First-principles data

We ran r2SCAN on Ca2LaRuO6 (space group P-1) and found that its calculated least direct gap is 1.34 eV. We ran HSE06 on C26H18F8N4O8 (space group P-1) and found that its calculated least direct gap is 4.35 eV and its calculated band gap with spin-orbit coupling is 4.35 eV. We ran HSE06 on C10H6CdN12 (space group I4_1/amd) and found that its calculated least direct gap is 4.43 eV and its calculated band gap with spin-orbit coupling is 4.43 eV. We ran HSE06 on ZnCN2 (space group R-3m) and found that its calculated least direct gap is 4.76 eV and its calculated band gap with spin-orbit coupling is 3.43 eV. Measurements on ZnCN2 (I-42d) find a band gap of 4.32 eV (indirect gap). When MnCmO4 (space group I4_1/amd) is calculated with HSE06, the calculated least direct gap is 3.02 eV and the calculated band gap with spin-orbit coupling is 2.61 eV. We ran HSE06 on MgTeO4 (space group Cmmm) and found that its calculated least direct gap is 2.77 eV, its calculated band gap with spin-orbit coupling is 2.78 eV and its calculated least direct gap with spin-orbit coupling is 2.78 eV. We ran HSE06 on SrCrO4 (space group P21/c) and found that its calculated least direct gap is 4.31 eV and its calculated band gap with spin-orbit coupling is 4.28 eV. In the lab, SrCrO4 (P21/c) shows an optical gap of 2.45 eV (taken as an indirect gap, at an unstated temperature, by optical absorption, on a single crystal). When Rb4CaF6 (space group R-3c) is calculated with HSE06, the calculated least direct gap is 7.97 eV and the calculated band gap with spin-orbit coupling is 7.95 eV. We ran HSE06 on BiS2 (space group C2/m) and found that its calculated least direct gap is 1.91 eV, its calculated band gap with spin-orbit coupling is 1.23 eV and its calculated least direct gap with spin-orbit coupling is 1.26 eV. As measured, it has an optical gap of 1.1 eV (at an unstated temperature, by UV-Vis-NIR spectroscopy). We ran HSE06 on KGdSiS4 (space group P2_1) and found that its calculated least direct gap is 3.85 eV. When RbK3Sb2O5 (space group Cm) is calculated with HSE06, the calculated least direct gap is 4.27 eV, the calculated band gap with spin-orbit coupling is 4.13 eV and the calculated least direct gap with spin-orbit coupling is 4.25 eV. We ran HSE06 on PdC6N4H8Cl2 (space group P-1) and found that its calculated least direct gap is 3.72 eV and its calculated band gap with spin-orbit coupling is 3.67 eV.